DFT results

Task: estimate the DFT (LDA) result for GeBi2Te4 (space group R3m).
Answer: G$_H$ 16.81 GPa, Young's modulus (Voigt–Reuss–Hill average) 43.51 GPa, elastic tensor component C$_{11}$ 71.06 GPa, elastic tensor component C$_{12}$ 23.71 GPa and elastic tensor component C$_{13}$ 21.09 GPa

Task: estimate the hybrid DFT (HSE06) result for triclinic SrHfSe$_3$ (space group P$\bar{1}$, triclinic) (at the lattice parameters of BaHfSe$_3$).
Answer: calculated minimum direct band gap 1.270 eV

Q: What does DFT (r2SCAN) give for L12 Fe$_3$Ga (biaxial ε$_∥$ = -1%, (001) plane)?
A: The mean atomic volume is 12.0 Å³/atom.
In the lab, unstrained Fe3Ga (Pm-3m) shows a volume of 12.67 Å³/atom (diffraction).

Task: estimate the DFT (r2SCAN) result for Ba2Y2O5 (space group C2/m).
Answer: frequency of the lowest Γ-point optical mode (negative values denote imaginary frequencies) 86.51 cm-1, average electronic part of the relative permittivity 3.913 and direction-averaged n(0) 1.978

Q: What does PET-OMat-S (machine-learned potential) give for rhombohedral MgMnC$_2$O$_6$ (space group R$\bar{3}$, rhombohedral) (biaxial ε$_∥$ = -1.5%, (10$\bar{1}$0) plane)?
A: The mean atomic volume is 10.0 Å³/atom.

Q: What does hybrid DFT (HSE06) give for rhombohedral Y$_2$Ru$_3$Pt (space group R$\bar{3}$m, rhombohedral)?
A: The mean atomic volume is 17.7 Å³/atom.

Q: What does DFT (LDA) give for monoclinic TiZrSnS$_2$Se$_4$ (space group Cm, monoclinic) (remark: doubtful: the cell and its end members may not have kept one structure)?
A: The mixing energy relative to TiSn$_2$S$_2$Se$_4$ and TiZr$_2$S$_2$Se$_4$ in the C2/m structure is 15.35 meV per atom.

Q: What does hybrid DFT (HSE06) give for ZrScAg8 (space group P4/m)?
A: The average DOS within approximately ±0.4 eV of the Fermi level is 0.222 states/eV per atom, the Γ-point frequency of the computational cell's topmost phonon branch is 208.1 cm-1 and the mixing energy relative to ZrAg$_4$ and ScAg$_4$ in the I4/m structure is -10.17 meV per atom.

Task: estimate the PET-OMat-S+D3(BJ) (machine-learned potential) result for Rb2CrF5 (space group P4/mmm) (+4.5% biaxial strain in the (001) plane).
Answer: mean atomic volume 21.0 Å³/atom
In the lab, unstrained Rb2CrF5 (Pnma) shows a volume of 16.11 Å³/atom (diffraction).

Task: estimate the DFT (r2SCAN) result for stannite Cu$_2$CdSnS$_4$ (space group I$\bar{4}$2m, tetragonal).
Answer: elastic tensor component C$_{33}$ 90.56 GPa, elastic tensor component C$_{44}$ 34.47 GPa, Poisson's ratio (Hill) 0.342, polycrystalline longitudinal sound velocity 4.723 km s⁻¹, transverse sound velocity v$_t$ of the polycrystalline aggregate 2.314 km s⁻¹ and elastic Debye temperature θ$_D$ 279.5 K

Task: estimate the DFT (PBEsol) result for tetragonal Ca$_4$AuCu (space group I422, tetragonal) ((001) biaxial strain, ε$_∥$ = +2%, ε$_⊥$ = 0) (remark: without LO-TO splitting).
Answer: highest phonon wavenumber at q = 0 (without LO–TO splitting) 182 cm-1

Q: What does DFT (LDA) give for VNi (space group P4/mmm)?
A: The formation energy is -0.22 eV per atom.

Q: What does DFT (r2SCAN) give for rhombohedral ZnMg$_3$S$_3$Se (space group R3m, rhombohedral)?
A: The mean atomic volume is 22.7 Å³/atom.

Q: What does DFT (LDA) give for Nb2RuAg (space group P4/mmm)?
A: The mean atomic volume is 15.8 Å³/atom.

Q: What does HLE17 give for ZrPd2O6 (space group P-31m)?
A: The directional harmonic mean hole mass ⟨1/m$_h$*⟩⁻¹ is 1.714 m0.

Q: What does hybrid DFT (HSE06) give for tetragonal CsRbCaF$_4$ (space group I4mm, tetragonal)?
A: The calculated electronic band gap is 8.08 eV.

Q: What does hybrid DFT (HSE06) give for rhombohedral In$_2$GaAl$_2$Sb$_5$ (space group R3m, rhombohedral) (under an applied pressure of 0.5 GPa)?
A: The calculated minimum direct band gap is 0.583 eV.

Q: What does r2SCAN+D4 give for Ba4As2HBr (space group R-3m) (-1.5% biaxial strain in the (0001) plane)?
A: The static ε$_r$ is 14.7.

Q: What does DFT (PBEsol) give for tetragonal YSi$_2$NbO$_8$ (space group I$\bar{4}$, tetragonal) (remark: without LO-TO splitting)?
A: The highest phonon wavenumber at q = 0 (without LO–TO splitting) is 854 cm-1.

Q: What does LAK give for tetragonal BaCaLa$_2$Rh (space group P4/mmm, tetragonal)?
A: The calculated electronic band gap is 0.00 eV.

Q: What does DFT (PBEsol) give for Pd3LiAg2O6 (space group P2/m)?
A: The formation energy is -0.58 eV per atom.

Q: What does PET-OMat-S+D3(BJ) (machine-learned potential) give for monoclinic Hf$_2$Sn$_2$Se$_5$S$_3$ (space group Cm, monoclinic)?
A: The G$_H$ is 21.17 GPa, the Young's modulus (Voigt–Reuss–Hill average) is 53.17 GPa, the Γ-point frequency of the computational cell's topmost phonon branch is 308.9 cm-1, the mixing energy relative to HfSnS$_4$ and HfSnSe$_4$ in the P3m1 structure is -3.295 meV per atom and the Poisson's ratio (Hill) is 0.256.

Q: What does DFT (LDA) give for tetragonal ordered Ga$_{0.2}$Al$_{0.8}$As (space group I$\bar{4}$m2, tetragonal)?
A: The mean atomic volume is 22.4 Å³/atom.

Q: What does DFT (r2SCAN) give for BaRaPd2O6 (space group P3m1)?
A: The formation energy is -1.63 eV per atom.

Task: estimate the rVV10 result for Bi4S4ICl3 (space group P3m1).
Answer: electron band mass 0.45 m0

Q: What does DFT (PBEsol) give for rhombohedral ScAuTe$_2$ (space group R3m, rhombohedral) (remark: without LO-TO splitting)?
A: The highest phonon wavenumber at q = 0 (without LO–TO splitting) is 241 cm-1.

Q: What does DFT (PBEsol) give for tetragonal Mg$_2$ZnN$_2$ (space group I4/mmm, tetragonal) (-2% [100] uniaxial strain)?
A: The E$_{strained}$ − E$_{unstrained}$ is 3.820 meV per atom and the uniaxial stress σ (positive in tension) is -5.124 GPa.

Q: What does optB88-vdW give for orthorhombic Sc$_4$S$_3$O$_4$ (space group Amm2, orthorhombic) (remark: doubtful)?
A: The electron band mass is 0.41 m0.

Task: estimate the hybrid DFT (HSE06) result for rhombohedral LiH (space group R3m, rhombohedral) ((0001) biaxial strain, ε$_∥$ = -4.5%, ε$_⊥$ = 0).
Answer: calculated minimum direct band gap 4.293 eV, E$_{strained}$ − E$_{unstrained}$ 12.83 meV per atom and average in-plane normal stress (+ tensile, − compressive) -6.170 GPa

Task: estimate the SevenNet-l3i5 (machine-learned potential) result for tetragonal CaSiO$_2$S (space group P4mm, tetragonal).
Answer: frequency of the lowest Γ-point optical mode (negative values denote imaginary frequencies) 188.4 cm-1

Q: What does WC give for rhombohedral ordered Mg$_{0.5}$Hg$_{0.5}$S (space group R$\bar{3}$m, rhombohedral) (biaxial ε$_∥$ = -0.5%, (0001) plane)?
A: The mean atomic volume is 23.6 Å³/atom.

Task: estimate the DFT (r2SCAN) result for Cu5S4Te (space group R3m) (remark: without LO-TO splitting).
Answer: highest phonon wavenumber at q = 0 (without LO–TO splitting) 345 cm-1